Experimentally, In0.8Ga0.2As (alloy, zinc blende, F-43m) has a band gap of 0.52 eV (film, 300 K, photoluminescence). According to RPBE, the (100) ordered In₀.₈Ga₀.₂As surface (#44) (film thickness 8.6 Å) has a calculated energy band gap of 0.90 eV.
According to PBE, lanthanum orthoantimonate (#60) has a calculated energy band gap of 3.09 eV.
According to PBE, GaAl4P5 (I-4) has a calculated energy band gap of 1.60 eV.
In the lab, BiSbSe2Te (alloy, R-3m) shows a band gap of 0.26 eV (5 K, onset of infrared transmittance). At the LDA (VWN) level, BiSbSe₂Te (#160) shows a calculated energy band gap of 0.27 eV.
Experimentally, bulk BaZn2As2 (tetragonal ThCr2Si2-type (beta), I4/mmm) has a band gap of 0.23 eV (ceramic, four-probe dc conductivity). According to HSE06, the (010) BaZn₂As₂ surface (#62) (film thickness 8.4 Å) has a calculated energy band gap of 1.47 eV.
Experiment gives bulk RuSbTe (P21/c) a band gap of 0.5 eV. According to PBEsol, the (001) arsenopyrite-type RuSbTe surface (film thickness 12.1 Å) has a calculated energy band gap of 0.00 eV.
In experiments on Sr (Fm-3m), the band gap is 0 eV (a metal, no gap). According to LDA (VWN), Sr (Im-3m) has a calculated energy band gap of 0.00 eV.
In the lab, BN (P-6m2) shows an optical gap of 5.83 eV (film, 1 layer, UV-vis absorption). According to HSE06, a two-dimensional crystal of boron nitride (#187) (2-layer stack) has a calculated energy band gap of 5.76 eV.
According to HSE06@PBE, a two-dimensional crystal of In₆TeS₅ has a calculated energy band gap of 2.70 eV.
In experiments on bulk BaZrS3 (distorted perovskite, Pnma), the band gap is 1.81 eV (ceramic, 300 K, photoluminescence). At the HSE06@PBE level, the (100) orthorhombic perovskite barium zirconium sulfide surface (film thickness 14.2 Å) shows a calculated energy band gap of 2.28 eV.
Measurements on bulk Cu2O (cuprite, Pn-3m) find a band gap of 2.1 eV. According to vdW-DF2, the (111) surface of Cu2O (Pn-3m) (9.8 Å film) has a calculated energy band gap of 0.50 eV.
In experiments on bulk BaS (NaCl structure, Fm-3m), the band gap is 3.81 eV (2 K, indirect, X-Gamma). According to HSE06, the (110) rocksalt barium sulfide surface (film thickness 20.2 Å) has a calculated energy band gap of 2.54 eV.
In the lab, bulk KMgBi (P4/nmm) shows a band gap of 0.02 eV (single crystal, 5.2 K, scanning tunnelling spectroscopy). At the HSE06@PBE level, the (100) KMgBi surface (#129) (film thickness 4.9 Å) shows a calculated energy band gap of 1.20 eV.
At the r²SCAN+D3(BJ)-ATM level, ZrTa₃C₄ (#221) shows a calculated energy band gap of 0.00 eV.
Measurements on bulk SnS2 (4-layer polytype, P63mc) find a band gap of 2.22 eV (optical absorption). According to HSE06, a two-dimensional crystal of 4H-tin disulfide (3-layer stack) has a calculated energy band gap of 2.29 eV.
At the HSE06@PBE level, In₂Ga₃AlAs₆ (#8) shows a calculated energy band gap of 0.92 eV.
Measurements on WSSe (P3m1) find an optical gap of 1.9 eV (film, 1 layer, 0 K, photoluminescence). At the PBE0@PBE level, a two-dimensional crystal of 2H-WSSe (#186) (2-layer stack) shows a calculated energy band gap of 2.18 eV.
According to LDA, FePtNi₆ (#225) has a calculated energy band gap of 0.00 eV.
Experiment gives KCl (Fm-3m) a band gap of 8.5 eV. According to PBE+D4, B2 KCl (Pm-3m) has a calculated energy band gap of 4.85 eV.
According to PBE+D3(BJ), a two-dimensional crystal of LiBiCl₂Br₂ (#65) (5-layer stack) has a calculated energy band gap of 2.62 eV.
At the RPBE level, a two-dimensional crystal of 3R-molybdenum disulfide (2-layer stack) shows a calculated energy band gap of 1.22 eV.
According to PBE, C14 Mg2Y (P63/mmc) has a calculated energy band gap of 0.00 eV.
According to PBEsol, a two-dimensional crystal of TiAsCl (#156) (3-layer stack) has a calculated energy band gap of 0.44 eV.
At the r2SCAN level, the (100) Nb₂S₅ surface (#5) (film thickness 19.5 Å) shows a calculated energy band gap of 0.75 eV.
When Al0.5In0.5N (alloy, wurtzite, P63mc) is measured, the optical gap is 2.56 eV (film, sputtered on sapphire, degenerate n-type 10^20-10^21 cm-3, Burstein-Moss shifted). According to HSE06@PBE, the (110) ordered Al₀.₅In₀.₅N surface (#123) (film thickness 4.4 Å) has a calculated energy band gap of 1.11 eV.
At the HSE06@PBE level, the (001) surface of Y2HfO5 (Cmcm) (10.9 Å film) shows a calculated energy band gap of 4.53 eV.
At the LDA level, a sheet of Mo4Te3SSe4 shows a calculated energy band gap of 1.25 eV.
At the PBEsol level, the (100) PtPdSi surface (#119) (film thickness 8.0 Å) shows a calculated energy band gap of 0.00 eV.
At the PBEsol level, a sheet of FeCl3 (remark: not the ground state) shows a calculated energy band gap of 0.40 eV.
At the PBEsol+D3(BJ) level, the (11-20) surface of ZnSiN2 (P3m1) (4.6 Å film) shows a calculated energy band gap of 1.16 eV.
At the PBE+D3(BJ) level, the (11-20) Ge₂SiC surface (#160) (film thickness 5.3 Å) shows a calculated energy band gap of 0.00 eV.
According to WC, AlGa₂Sb₃ (#44) has a calculated energy band gap of 0.18 eV.